Task: estimate the LDA result for the gallium antimonide GaSb (remark: doubtful: so small a gap may close between the k-points).
Answer: calculated electronic band gap 0.08 eV
Measurements on GaSb (F-43m) find a band gap of 0.7 eV (ZnS type, 298 K).

Task: estimate the SevenNet-0 (machine-learned potential) result for the iron cobalt nickel boride Fe2CoNi3B6 [Amm2].
Answer: average volume per atom 8.0 Å^3/atom

Q: What does WC give for NbAl12 intermetallic [Im-3]?
A: The electronic DOS in a window of about ±0.4 eV centered on the Fermi energy is 0.466 states/eV per atom.

Task: estimate the PBEsol result for rhombohedral AlF3 (biaxially strained by +3% in the (0001) plane, cell otherwise fixed).
Answer: mean NN distance 1.815 Å, smallest first-neighbour distance of aluminum 1.815 Å and maximum distance from Al to its first-shell neighbors 1.815 Å

Task: estimate the PBEsol result for Cr2AlNbSe6 [R3] (+0.75% biaxial strain in the (0001) plane).
Answer: average volume per atom 19.7 Å^3/atom

Task: estimate the PBEsol result for Co3PdB2 [Fmm2] (no spin).
Answer: cell length a 4.286 Å, unit cell dimension b 7.163 Å, lattice parameter c 7.137 Å, D_calc 9.242 g cm⁻³ and mean NN distance 2.131 Å

Q: What does PBE+D3(BJ) give for the indium gallium selenide InGaSe2 [R3m] (ε_biax = -1.6% in the (0001) plane)?
A: The cell length a is 3.834 Å, the lattice parameter c is 24.63 Å, the D_calc is 5.441 g cm⁻³, the mean NN distance is 2.558 Å, the smallest first-neighbour distance of indium is 2.619 Å and the maximum distance from In to its first-shell neighbors is 2.620 Å.

Q: What does PBEsol give for SiWO5 [Pmma] (remark: doubtful)?
A: The electronic DOS in a window of about ±0.4 eV centered on the Fermi energy is 0.155 states/eV per atom.

Q: What does PBE0@PBE give for Bi3SbSeTe5 [Pm]?
A: The calculated smallest direct gap is 1.047 eV.

Q: What does vdW-DF give for AlB7N8 [Imm2]?
A: The calculated smallest direct gap is 3.107 eV.

Task: estimate the MACE-MPA-0 (machine-learned potential) result for Co3NiGeSi3 [R3].
Answer: average volume per atom 11.2 Å^3/atom

Q: What does PBE+D3(BJ) give for wurtzite CdS [P63mc] (applied [11-20]–[0001] shear of +6.75%)?
A: The lowest ω_opt(Γ) (< 0 if imaginary) is 38.04 1/cm.

Task: estimate the PBEsol result for the vanadium telluride V2Te3 [R-3] (ε_biax = -2% in the (0001) plane).
Answer: magnetization M 0.77 Bohr magnetons per atom

Q: What does LDA give for Zn3GeO4 [Cm] (remark: doubtful: it includes the strain energy of another functional's geometry)?
A: The formation energy per atom is -1.38 eV atom⁻¹.

Task: estimate the r2SCAN result for a nanosheet of PtPI (biaxial strain ε_∥ = +2%) (remark: doubtful).
Answer: electron affinity 4.02 eV

Q: What does BLYP give for B8 MgTe (ε_biax = -2% in the (10-10) plane)?
A: The average volume per atom is 27.7 Å^3/atom.
Experiment gives unstrained MgTe (P63mc) a volume of 33.00 Å³/atom (diffraction).